formula	space group	system	method	remark	calculated E_g^dir [eV]	experimental value
tetragonal SrHfO3	P4mm	-	LDA	-	3.953	SrHfO3 (Pnma): band gap 6.1 eV (film, spectroscopic ellipsometry)
monoclinic Ba5BiAsO2	Cm	-	rMS-RPBEl	-	1.318	-
monoclinic Ga2Al8P4Sb5As	C2	+2% (001) biaxial strain	M06	-	1.770	-
trigonal CdTiWO6	P-31c	-	HSE06	-	4.168	-
monoclinic YNbO4	-	-	HSE06	-	5.450	band gap 4.4 eV (transmittance)
C4H10N4Se2	P-1	at 4 GPa	CAM-B3LYP	-	7.072	-
Hf4ZrTiS2Se10	P1	-	HSE06+D3(BJ)	-	1.028	-
tetragonal ordered Hf0.5Ti0.5O2	P-421m	-	PBEsol	-	2.442	-
orthorhombic HfGeTe4	Cmc21	at p = 1.5 GPa	vdW-DF3-opt2	doubtful: the gap is so narrow that the bands may be crossed or inverted	0.140	-
monoclinic C2I4O2Pt2	C2/c	-	r2SCANh	-	2.507	-
trigonal SnSeS	P3m1	-	rev-vdW-DF2	-	0.705	-
NiAs-type MgTe	-	+1.5% (0001) biaxial strain	TASK	-	3.866	unstrained MgTe (F-43m): band gap 3.5 eV (quoted in the Experimental column of Table 1)